{"formula": "hexagonal CdMnSe2", "sg": "P-6m2, #187", "case": "SL with (m, n) = (4, 4)", "xc": "HSE06", "remark": "not the ground state", "largest local magnetic moment (spin contribution) [Bohr magnetons]": 4.476}
{"formula": "hexagonal caesium manganese bromide", "sg": "P63/mmc, #194", "lab value": "ordered moment 3.3 μB (for Mn, neutron diffraction)", "xc": "PBEsol", "remark": "not the ground state", "largest local magnetic moment (spin contribution) [Bohr magnetons]": 4.370}
{"formula": "monoclinic Mg2Ca2EuSrP2As2", "sg": "Cm, #8", "case": "SL with (m, n) = (1, 1)", "xc": "mBEEF", "largest local magnetic moment (spin contribution) [Bohr magnetons]": 6.744}
{"formula": "hexagonal americium(III) iodide", "sg": "P63/m, #176", "xc": "HISS", "largest local magnetic moment (spin contribution) [Bohr magnetons]": 5.950}